DFT results

crystal & space group & system & theory & remark & result & experiment \\
\hline
Ti3Ta3Si4 (titanium tantalum silicide) & C2 & neutral Ti vacancy defect (site 2 of 2), 30-atom cell, μ_i = μ_i(pure element) & PBEsol & doubtful: it relaxed to a cell whose proportions differ from the given one's by over 8% & E_form 3.9 eV & - \\
intermetallic CrIrNi & P2_1/m & (010)-oriented surface, 10.4 Å thick & PBEsol & - & D(E) averaged from about 0.2 eV below to about 0.2 eV above E_F 0.982 states/eV per atom & - \\
intermetallic PtPdNi2 & - & film, in (11-20) orientation,, t ≈ 8 Å, outermost Pd atoms replaced with Co & r2SCAN & - & calculated energy gap 0.0 eV & - \\
Bi4STe4Se & Cm & - & PBEsol+D3(BJ) & doubtful: it includes the strain energy of another functional's geometry & formation energy referenced to the Cm phases of Bi4STe5 and Bi4SSe5 -9.774 meV atom⁻¹ & - \\
MgCu2SnSe4 (magnesium copper tin selenide) & I-42m & neutral Sn vacancy defect, supercell of 32 atoms & PBEsol & doubtful: the moment doesn't fit the electron count, so bands are partly filled on this k-mesh & total spin moment m_s of the cell 0.517 μ_B; maximum site-projected spin moment 0.028 μ_B & - \\
Na2Cu2CrTe4 (sodium copper chromium telluride) & C2/m & (010)-oriented surface, 5.9 Å thick & r2SCAN & - & specific surface energy 0.4 J/m2 & - \\
Ni5PdTe4Se4 & Imm2 & - & r2SCAN & - & D(E) averaged from about 0.4 eV below to about 0.4 eV above E_F 0.588 states/eV per atom; formation energy referenced to the F-43m phases of PdNi5Se8 and PdNi5Te8 19.02 meV atom⁻¹ & - \\
MgZn3S4 & I-42m & - & PBEsol & - & calculated widest gap in the density of states around E_F 2.343 eV; calculated occupied-unoccupied gap 2.343 eV & Zn0.75Mg0.25S (alloy, P63mc): band gap = 3.95 eV (film, 300 K, optical transmission) \\
tetragonal Pt2Si & - & Co substitutional on Pt, 1 in every 16 substituted & r2SCAN & - & mean dopant–neighbour distance over the 10 closest atoms 2.635 Å; per-atom volume change ΔV/V_0 -1.718 % & - \\
Zn2Cu4Si2S6TeSe & Pm & - & r2SCAN & doubtful: it includes the strain energy of another functional's geometry & formation energy referenced to the Cc phases of Cu2ZnSiS3Te and Cu2ZnSiS3Se 0.047 meV atom⁻¹ & - \\
CdCaBaPAs & Cmc2_1 & (100)-oriented surface, 8.7 Å thick & vdW-DF & - & electron affinity χ 2.6 eV & - \\
La2Ag2SiSn & P3m1 & - & PET-OMAD-S (machine-learned potential) & - & K_0 73 GPa & - \\
Mg2La3In & C2/m & Ge substituting for In, 1 in 4 & HSE06 & - & D(E) averaged from about 0.4 eV below to about 0.4 eV above E_F 0.725 states/eV per atom & - \\
InCrS3 (indium chromium sulfide) & - & Cl substitutional on S (next to 1 Cr and 2 In) in a sheet, 1 in every 12 substituted & r2SCAN & doubtful & IP 5.5 eV & - \\
intermetallic Y2GaAu & Amm2 & - & PBEsol & doubtful: the cell and its end members may not have kept one structure & formation energy referenced to the Cmcm phases of YGa and YAu 25.61 meV atom⁻¹ & - \\
intermetallic Ba4AgIn & P4/mmm & Pb substitutional on Ag, 1 in every 4 substituted & r²SCAN+SOC & - & D(E) averaged from about 0.4 eV below to about 0.4 eV above E_F 0.894 states/eV per atom & - \\
intermetallic Ta5Rh & Cmmm & (010)-oriented surface, 20.3 Å thick & MS-PBEl & - & D(E) averaged from about 0.2 eV below to about 0.2 eV above E_F 0.858 states/eV per atom & - \\
intermetallic MgScNi & - & film, in (001) orientation,, about 8 Å thick, orientation given in the ordered crystal's axes, with zinc in place of the outermost magnesium & PBEsol & - & calculated energy gap 0.0 eV & - \\
intermetallic Sc3Rh2In3 & P-62m & Ir substitutional on Rh, 1 in every 6 substituted & r2SCAN & - & D(E) averaged from about 0.4 eV below to about 0.4 eV above E_F 0.573 states/eV per atom & - \\
intermetallic TaNi2 & Fmmm & - & optPBE-vdW & - & volume per atom 13 Å³/atom & TaNi2 (I4/mmm): volume = 13.23 Å³/atom (diffraction) \\
GaCl (gallium chloride) & C2/m & two-dimensional crystal, 2-layer stack & HSE06+D3 & - & cleavage energy 0.1 J/m2 & - \\
antifluorite Mg2Ge & Fm-3m & (110)-oriented surface, 13.5 Å thick & r2SCAN & - & specific surface energy 0.9 J/m2 & - \\
LaNiN (lanthanum nickel nitride) & P4_2/mmc & - & HSE06 & - & single-crystal elastic constant C33 212.0 GPa; single-crystal elastic constant C44 38.02 GPa; polycrystalline Poisson's ratio ν (Hill average) 0.328 & - \\
SrTcO3 (strontium technetium oxide) & - & film, in (110) orientation,, ca. 10 Å thick, in the ordered crystal's own setting & r2SCAN & - & IP 3.8 eV & - \\
intermetallic BaIrRhCu & R3m & - & PET-OMat-S (machine-learned potential) & - & ΔH_f -0.1 eV atom⁻¹ & - \\
TaFePt2 & I4/mmm & neutral Ta-on-Pt antisite, 36-atom cell, from the pure elements & PET-OMat-S (machine-learned potential) & - & E_form 1.5 eV & - \\
intermetallic Co3Cu3Ni2 & P2/m & - & EAM (force field) & - & shear sound speed (polycrystalline) 2.784 km s⁻¹; Debye temperature from elastic constants 413.0 K & - \\
Hf8Sn & I4/mmm & (110) surface, 13.4 Å film & r²SCAN+SOC & doubtful: it includes the strain energy of another functional's geometry & specific surface energy 2.1 J/m2 & - \\
MgZr3N (magnesium zirconium nitride) & Pm-3m & Hf substitutional on Zr, 1 in every 24 substituted & vdW-DF2 & doubtful: it includes the strain energy of another functional's geometry & substitution energy 0.1 eV & - \\
La2ZnSi (lanthanum zinc silicide) & P2_1/m & (010)-oriented surface, 10.3 Å thick & vdW-DF3-opt1 & - & WF 3.1 eV & - \\
Ba2TaN3 & C2/c & (001) surface, 13.2 Å film & HSE06 & - & calculated smallest direct gap 2.830 eV & - \\
Ti5P3 (titanium phosphide) & P6_3/mcm & neutral Ti antisite on the P site, P-rich case, periodic cell with 32 atoms & PET-OMAD-S (machine-learned potential) & - & E_form 5.9 eV & - \\